First-principles data

* LiI (P63mc), (10-10) surface, 11.9 Å film: HSE ionization energy 7.3 eV; vs observed: LiI (Fm-3m): ionisation energy = 7.3 eV (photoemission threshold)
* bismuth selenide (100) surface (Pnma), 17.5 Å thick film: HSE ionization energy 5.6 eV
* 2H-aluminum phosphide (11-20) surface, 3.9 Å thick film: HSE06@PBE ionization energy 6.5 eV
* KO3Cl, (010) film, about 8 Å thick, with selenium in place of the outermost oxygen: GGA-PBEsol ionization energy 5.8 eV
* SrHfCO (11-20) surface (R3m), 6.9 Å thick film: GGA-PBE ionization energy 2.9 eV
* platinum dioxide (P63mc), sheet, N = 4 layers: vdW-DF-cx (remark: doubtful) ionization energy 7.0 eV
* rhombohedral molybdenum disulfide, sheet, 1 ML: PBE+D2 ionization energy 5.9 eV; vs observed: MoS2 (2H monolayer, P63/mmc): ionisation energy = 6.02 eV (monolayer, UPS)
* gallium arsenide (110) surface, 12.2 Å thick film: LDA ionization energy 5.1 eV; vs observed: ionisation energy = 5.56 eV ((110) face)
* Sn3SSe5, sheet: HSE06@PBE (remark: doubtful) ionization energy 6.4 eV
* wurtzite ZnS (P63mc), (10-10) surface, 13.1 Å film: GGA-PBEsol ionization energy 6.0 eV; vs observed: ZnS (phase not stated): ionisation energy = 7.5 eV
* RbAuS, (100) film, thickness t ≈ 10 Å: GGA-PBEsol ionization energy 4.2 eV
* InN (F-43m), (110) surface, 8.8 Å film: revPBE+D3(BJ) ionization energy 5.1 eV
* cubic BAs (F-43m), (110) surface, 20.4 Å film: PBE+D3(BJ) ionization energy 4.9 eV
* germanium monosulfide, sheet: r²SCAN ionization energy 5.4 eV
* Sb2Se3 (Pnma), sheet, 2 layers: r2SCAN+D4 ionization energy 5.1 eV; vs observed: Sb2Se3 (orthorhombic, Pbnm setting, Pnma): ionisation energy = 5.13 eV ((100) face, XPS valence band edge and secondary electron cut-off)
* rutile titanium dioxide (110) surface (P42/mnm), 6.4 Å thick film: HSE ionization energy 8.6 eV; vs observed: ionisation energy = 8.2 eV ((110) face)
* MoSSe (P63mc), sheet, 3 layers: HSE06@PBE (remark: doubtful) ionization energy 6.0 eV
* Ga2AlAs3 (11-20) surface (P3m1), 10.2 Å thick film: r²SCAN ionization energy 5.3 eV
* GaAl2P2As (010) surface (Imm2), 9.8 Å thick film: LDA ionization energy 5.6 eV
* ordered Ge0.8Si0.2 (100) surface (C2/m), H-terminated 11.4 Å slab: HSEsol (remark: doubtful: the cell's symmetry or starting geometry may have kept it from a lower structure) ionization energy 5.0 eV
* hexagonal molybdenum ditelluride, sheet, N = 2 layers: rev-vdW-DF2 ionization energy 5.0 eV; vs observed: MoTe2 (P63/mmc): ionisation energy = 4.9 eV ((0001) face, photoemission)
* BGaAlP3 (Imm2), (010) surface, 3.6 Å film: GGA-PBEsol ionization energy 5.2 eV
* SnPbS2 (P4/mmm), (110) surface, 8.8 Å film: GGA-PBEsol ionization energy 3.8 eV
* TaMoO4 (P21/c), (001) surface, 9.9 Å film: r²SCAN (remark: doubtful: the cells may differ in a second way, such as a distortion that only some of them made, so their differences needn't come from the stated change) ionization energy 5.4 eV